First-principles data

According to r2SCAN+rVV10, a sheet of SnSSe (+1.6% biaxial strain in its plane) (remark: doubtful) has a hole effective mass m_h* harmonically averaged over directions of 0.410 m0.

According to DFT (PBEsol), C3 Nb1 Ta1 W1 (No. 156) (uniaxial strain ε = -2.25% along [0001]) has a DOS within ~0.2 eV of E_F of 0.373 states/eV per atom, an energy difference ΔE with respect to the unstrained lattice of 7.304 meV atom⁻¹ and an applied uniaxial stress (σ > 0 for tension) of -9.719 GPa.

According to r2SCAN meta-GGA, titanium orthosilicate (TiSiO4) (No. 65) ((001) in-plane biaxial strain of +1%, no out-of-plane cell relaxation) has a calculated VBM–CBM gap of 1.50 eV.

At the DFT (PBE) level, Al1 B1 N2 (No. 156) ((0001) in-plane biaxial strain of -4.5%, no out-of-plane cell relaxation) shows a total (electronic + ionic) dielectric constant of 8.7.

According to PET-MAD-S 1.6 (machine-learned potential), w-boron nitride (ε_biax = -3% in the (0001) plane) has an energy difference ΔE with respect to the unstrained lattice of 37.01 meV atom⁻¹ and a mean in-plane stress (negative in compression) of -35.91 GPa.

At the SevenNet-l3i5 (machine-learned potential) level, B1 Nb4 P1 S2 (No. 164) shows a C44 of 89.75 GPa.

According to DFT-LDA, zinc telluride (ZnTe) has a compression modulus of 54 GPa. As measured, it has a bulk modulus of 51 GPa.

According to DFT (PBE), Ge1 Ni3 Si3 Ti1 (No. 6) has a cell length a of 5.688 Å, a cell length b of 3.046 Å, a unit-cell parameter c of 6.264 Å, a density of 5.828 g/cm3, a mean distance to the closest neighbouring atom of 2.377 Å and a lattice angle β of the conventional cell of 90.94 °.

According to DFT (PBEsol), barium indium tantalate (Ba2InTaO6) (No. 123) (remark: doubtful) has a hole effective mass m_h* harmonically averaged over directions of 0.617 m0.

According to MACE-MPA-0 (machine-learned potential), Co2 Fe2 Ti1 Y1 (No. 44) has a Voigt–Reuss–Hill shear modulus of 38.89 GPa and a modulus of elasticity (Hill average) of 105.7 GPa.

According to DFT (PBEsol), Co4 Nb1 Ti1 (No. 51) has an atomic volume of 12.0 Å3/atom.

At the DFT-LDA level, Bi1 Mg1 (No. 187) (ε_biax = -2% in the (0001) plane) (remark: without LO-TO splitting) shows a maximum zone-center phonon frequency (no LO-TO splitting) of 208 cm-1.

At the HSE06@PBE level, Ge3SiO8 (P2) (-2.25% biaxial strain in the (100) plane) shows a calculated lowest direct bandgap of 4.961 eV.

According to MACE-MPA-0 (machine-learned potential), Co1 Mn1 P1 (No. 189) has a compression modulus of 147 GPa.

At the DFT-LDA level, B1 In1 N2 (No. 187) shows an atomic volume of 11.4 Å3/atom.

At the DFT-LDA level, Co1 Pt2 Si6 (No. 164) (remark: doubtful: it includes the strain energy of another functional's geometry) shows a ΔH_f of -0.54 eV per atom.